{"formula": "InSn3Ge4", "sg": "P-43m, #215", "xc": "r2SCAN", "mean atomic volume [Å³ per atom]": 28.8}
{"formula": "SmCuO2", "sg": "R-3m", "experiment": "volume 16.51 Å³/atom (diffraction)", "xc": "r²SCAN+rVV10", "mean atomic volume [Å³ per atom]": 16.4}